Al3As2Sb in Imm2, +2.25% shear deformation between [100] and [001] by B3LYP → calculated direct gap E_g,dir 2.523 eV
ordered Mg0.25Cd0.25Zn0.5O in Cm by MACE-MPA-0 (machine-learned potential) → Hill shear modulus 31.39 GPa, E_VRH 85.79 GPa
K4ZnCSe in R3m, -2% biaxial strain in the (0001) plane by r2SCAN → calculated E_g 0.2 eV
HfSi3O8 in Cmmm by MACE-MPA-0 (machine-learned potential) → volume 9 Å³/atom
BeZnSTe in Cm by r2SCAN → volume 21 Å³/atom
SnBiSbSe4 in R3m, +2% [0001] uniaxial strain by r2SCAN → DOS near E_F (about ±0.2 eV) 0.413 states/eV per atom, strain-induced change in total energy 0.628 meV/atom, uniaxial normal stress (compression negative) 0.241 GPa
cubic SrTiO3 in Pm-3m, biaxial ε_∥ = +2%, (110) plane by PBE0 → calculated direct gap E_g,dir 4.143 eV [experimental value: unstrained SrTiO3 (perovskite, Pm-3m): smallest direct gap 3.75 eV (ellipsometry)]
La2ScInO6 in P4/mmm by HSE03 → calculated E_g 3.5 eV
NiNbO3 in P1 by PBE+U → maximum site-projected spin moment 1.740 Bohr magnetons
B2 CoTi in Pm-3m by SCAN → volume 13 Å³/atom
CdHgPCl in Pmm2, biaxial ε_∥ = -2.4%, (010) plane by r²SCAN+rVV10 (remark: doubtful) → harmonic average of the effective mass of holes over crystal directions 0.471 mₑ
zinc-blende CdS in F-43m by PET-OMAD-S+D3(BJ) (machine-learned potential) (remark: without LO-TO splitting) → top zone-centre optical mode 245 cm-1 [experimental value: CdS (F-43m): highest zone-centre phonon 246 cm⁻¹ (film, 4.1 nm, 100 K, in situ resonant Raman)]
CaZrBi2 in R-3m by TPSS → volume 30 Å³/atom
ordered W0.25Mo0.75S1.75Se0.25 in P3m1, -3% [1-100] uniaxial strain by PET-MAD-S 1.6+D3(BJ) (machine-learned potential) → volume 18 Å³/atom
Li3Fe3PtO8 in R-3m by HSE06 (remark: not the ground state) → calculated E_g 2.4 eV
TiSi in Cmmm, started as Amm2 by PBE → DOS near E_F (about ±0.2 eV) 0.543 states/eV per atom